First-principles data

Within CHGNet 0.3.0 (machine-learned potential), W2NbCrN4 (space group P3m1, No. 156) (-1% biaxial strain in the (0001) plane) is found to have a volume of 10 Å^3/atom.
Within PBEsol, GeSi3O8 (space group P3) (-2% biaxial strain in the (11-20) plane) is found to have a volume of 16 Å^3/atom.
GaScIn2N4 (space group Cm, No. 8) was studied in PBE, where its volume equals 12 Å^3/atom.
Within MACE-MPA-0 (machine-learned potential), ordered GeSe0.5Te0.5 (space group R-3m, No. 166) is found to have a volume of 25 Å^3/atom.
rubidium hexafluoroarsenate (RbAsF6) (space group R-3, No. 148) was studied in PET-OMat-S+D3(BJ) (machine-learned potential), where its volume equals 16 Å^3/atom.
Rh3Si2 (space group P-3m1) (+1% biaxial strain in the (0001) plane) was studied in MACE-MPA-0 (machine-learned potential), where its volume equals 14 Å^3/atom.
MgSn2ZnO4 (space group P4/nmm, No. 129) was studied in rVV10, where its volume equals 16 Å^3/atom.
Ga3AlB2N6 (space group Cm, No. 8) was studied in MACE-MPA-0 (machine-learned potential), where its volume equals 13 Å^3/atom.
ordered GaAs0.5Sb0.5 (space group P-4m2, No. 115) was studied in PET-MAD-S 1.6 (machine-learned potential), where its volume equals 21 Å^3/atom.
In2AlAs2Sb (space group Imm2, No. 44) was studied in PET-OMat-S (machine-learned potential), where its volume equals 30 Å^3/atom.
Mn2NiPdSb2 (space group R3m, No. 160) was studied in PET-OMat-S (machine-learned potential), where its volume equals 19 Å^3/atom.
CaSnF6 (space group R-3, No. 148) was studied in PBEsol, where its volume equals 18 Å^3/atom.
CeYCo4Si4 (space group C2/m) (-2% biaxial strain in the (001) plane) was studied in PET-OMat-S (machine-learned potential), where its volume equals 15 Å^3/atom.
Ta2NbCo9 (space group P-3m1, No. 164) (at 2.5 GPa) was studied in r2SCAN, where its volume equals 12 Å^3/atom.
Within PET-OMAD-S (machine-learned potential), RuAl2B6 (space group R-3m, No. 166) (R-3m order with 58% unlike pairs) is found to have a volume of 8 Å^3/atom.
Within PET-OMAD-S (machine-learned potential), indium(III) telluride (In2Te3) (space group Imm2, No. 44) (+1% uniaxial strain along [001]) is found to have a volume of 35 Å^3/atom. Experiment gives unstrained In2Te3 (F-43m) a volume of 35.18 Å³/atom (diffraction).